DFT results

[r²SCAN] YCo2B2 (I4/mmm): volume = 11.8 Å³ per atom [expt.: volume 11.84 Å³/atom (diffraction)]
[r²SCAN] Cd23PtSe24 (P-1), (110) slab (remark: perhaps lowered by a distortion): surface energy = 0.42 J/m²
[r²SCAN] BaZrO2Te (P4mm), (110) slab (remark: may be polar): surface energy = 1.48 J/m²
[r²SCAN] Mg9MnO10 (Cmmm), interstitial H atom (H_i): binding energy of one added H atom = -2.94 eV, volume that one added H atom takes up = 6.1 Å³, change of the cell's net moment with one H atom added = 1 μB